Computed values

With HSE, we obtain for rhombohedral Lu8O8H5F3 (space group R3m) an electron effective mass of 2.38 m_e.

With r²SCAN+rVV10, we obtain for Au substituting for Ag in AgGa2Se4 (space group P-42m) (1 in 4) a density of states within about 0.4 eV of the Fermi level of 0.411 states/eV per atom.

Calculations on tetragonal Nb3Ru4Cu(100) (space group I4/mmm) (6.6 Å film) with HSE yield a work function of 4.68 eV.

Calculations on Ti substituting for In in tetragonal Cu2TlInS4 (space group I-4) (1 in 4) with GGA-PBEsol yield a substitution energy of -1.38 eV.

Calculations on orthorhombic Sc4CBiPb (space group Cmcm) with PET-OMat-S (machine-learned potential) yield a bulk modulus of 71 GPa.

With TASK, we obtain for the (11-20) surface of Ti2Cr2CN3 (space group R-3m) (7.4 Å film) a magnetic moment of 0.65 μB/atom.

With HSE06+D3(BJ), we obtain for Te substituting for W in 2H-WS2 (space group P63/mmc) (1 in 8) a calculated widest gap near the Fermi level of 0.439 eV and a calculated gap between filled and empty levels of 0.127 eV. In the lab, undoped WS2 (P63/mmc) shows a band gap of 1.38 eV.

With HSE12, we obtain for a (001) film of CuSn2 (about 12 Å thick, with In for the outermost Sn) a density of states within about 0.2 eV of the Fermi level of 0.400 states/eV per atom.

With DD-r²SCANH, we obtain for a neutral H interstitial in vacancy-ordered double perovskite Rb2ZrCl6 (space group Fm-3m) (36-atom cell) a calculated widest gap near the Fermi level of 4.141 eV, a net spin moment of the cell of 1 μB and a largest spin moment on one atom of 0.706 μB.

With GGA-PBEsol, we obtain for cubic Rh2NiGe (space group Fm-3m) a formation energy of -0.32 eV/atom.

Calculations on a neutral O monovacancy in hexagonal KLaO2 (space group P63/mmc) (32-atom cell, from the pure elements) with HSE (remark: doubtful: it includes the strain energy of another functional's geometry) yield a formation energy of 6.57 eV.

Calculations on Ga substituting for Si (site 5 of 6) in SnSi6C2Ge5 (space group R3m) (1 in 18) with GGA-PBEsol yield a substitution energy of 0.22 eV.

With WC, we obtain for orthorhombic Sr6Zn5Al (space group Cmmm) a density of states within about 0.4 eV of the Fermi level of 0.664 states/eV per atom.

With GGA-PBEsol, we obtain for the (001) surface of Pd8InSn2 (space group Immm) (6.1 Å film) a density of states within about 0.2 eV of the Fermi level of 0.732 states/eV per atom.

Calculations on the (100) surface of YPd3Au4 (space group Immm) (9.9 Å film) with r²SCAN+SOC yield a surface energy of 1.38 J/m2.

With GGA-PBEsol, we obtain for cubic Y2Ni6B(111) (space group Fm-3m) (4.5 Å film) a density of states within about 0.2 eV of the Fermi level of 0.575 states/eV per atom.

Calculations on monoclinic Ti3Fe5RuSi2Ge (space group Cm) with BEEF-vdW yield a volume of 12.1 Å³/atom.

With r²SCAN+D3(BJ), we obtain for a two-dimensional crystal of monoclinic InGa5Te3Se3 (space group Cm) (1 layer) a cleavage energy of 0.27 J/m2.

Calculations on In3Al3NP5 (space group P3m1) with HSE yield a calculated widest gap near the Fermi level of 0.237 eV and a calculated gap between filled and empty levels of 0.237 eV.

With r²SCAN, we obtain for CsAgRuBr6 (space group P312) a magnetic moment of 0.22 μB/atom.

With HSE, we obtain for Mg4TaNbO9 (space group P3c1) an energy of mixing from Mg4Ta2O9 and Mg4Nb2O9 in the P-3c1 structure of -0.404 meV/atom.

Calculations on a sheet of PbGeI4 (space group C2/m) (4 layers) with r²SCAN+rVV10 yield a cleavage energy of 0.21 J/m2.

Calculations on tetragonal V7WMo4Pd4 (space group I4mm) with r²SCAN+SOC (remark: doubtful: it includes the strain energy of another functional's geometry) yield an energy of mixing from V2MoPd and W2MoPd in the P4/nmm structure of -30.95 meV/atom.

Calculations on hexagonal LuIrSn(10-10) (space group P-62m) (19.3 Å film) with r²SCAN+SOC yield a work function of 3.84 eV.

With LDA, we obtain for tetragonal LaCuZnGa2 (space group I-4m2) a density of states within about 0.4 eV of the Fermi level of 0.417 states/eV per atom.

With LDA, we obtain for Fe substituting for Ga (4-fold site) in monoclinic Ga2Al4N3P3 (space group Cm) (1 in 4) (remark: doubtful: the moment doesn't fit the electron count, so bands are partly filled on this k-mesh) a calculated gap between filled and empty levels of 0.000 eV.

Calculations on rhombohedral Hf2TiNbN4(11-20) (space group R3m) (6.2 Å film) with r²SCAN yield a mean distance to the nearest neighbour of 2.063 Å, a distance between the film's outermost nuclei of 4.953 Å and a shortest distance between two atoms of 1.924 Å.

Calculations on tetragonal UPS(100) (space group P4/nmm) (14.8 Å film) with GGA-PBEsol yield a magnetic moment of 0.68 μB/atom.

With GGA-PBEsol, we obtain for a neutral Ga vacancy (site 1 of 5) in La2AuGa7 (space group P-4m2) (30-atom cell) a density of states within about 0.4 eV of the Fermi level of 0.350 states/eV per atom.

With r²SCAN, we obtain for Ca6GaAl (space group I4/mmm) a formation energy of -0.18 eV/atom.

Calculations on a (311) thin film of Li2O (about 14 Å thick, with Na for the outermost Li) with HSE yield an electron affinity of 1.09 eV.

With HISS, we obtain for a (110) thin film of CaYPt2 (about 10 Å thick (on the ordered crystal's own axes)) a work function of 3.16 eV.